DFT results

[PET-OMat-S (machine-learned potential)] GeTe in P6₃/mmc, no. 194: volume per atom = 27.7 Å^3/atom; vs measured: GeTe (Fm-3m): volume 27.27 Å³/atom (diffraction)
[PET-OMAD-S (machine-learned potential)] barium aluminum silicide (Ba₃Al₂Si₂) in Immm, no. 71, +2% (010) biaxial strain: volume per atom = 31.0 Å^3/atom; vs measured: unstrained Ba3Al2Si2 (Immm): volume 29.86 Å³/atom (diffraction)
[PBE] elpasolite YLiCs₂Cl₆: volume per atom = 30.2 Å^3/atom; vs measured: volume 28.82 Å³/atom (diffraction)
[PET-OMat-S (machine-learned potential)] niobium telluride (Nb₂Te) in P3̄m1, no. 164: volume per atom = 20.5 Å^3/atom